Compound & Space group & Case & measured & Method & Volume per atom [Å³ per atom] \\
\hline
CsRbNa$_2$Ti$_2$O$_6$ & Amm2 & - & - & MACE-MPA-0 (machine-learned potential) & 16.1 \\
SnTiMoS$_5$Se & Cm & - & - & rVV10 & 21.2 \\
Mg2YNi2 & I4/mmm & - & - & LDA & 17.2 \\
NaLaS2 & R-3m & - & - & PBEsol+D3(BJ) & 23.6 \\
Ba$_6$S$_5$Te & C2/m & - & - & HSE06 & 34.6 \\
Li$_2$SiS$_3$ & Cmc2$_1$ & 8 GPa & - & WC & 16.8 \\
InGa$_3$P$_4$ & P3m1 & (10$\bar{1}$0)-plane biaxial strain: -2.4% & - & GFN1-xTB (tight binding) & 22.5 \\
Cd5Se3Te2 & R3m & -1.5% uniaxial strain along [0001] & - & N12 & 30.7 \\
KRbLaYTe4 & P2/m & - & - & r²SCAN & 38.7 \\
Cs2KLaI6 & Fm-3m & - & - & SG4 & 53.5 \\
Al$_6$SbAs$_5$ & Cm & - & - & PBEsol & 24.6 \\
gamma-CuBr & F-43m & at 1.5 GPa & CuBr (F-43m) at ambient pressure: volume = 23.09 Å³/atom (diffraction) & AM05 & 21.4 \\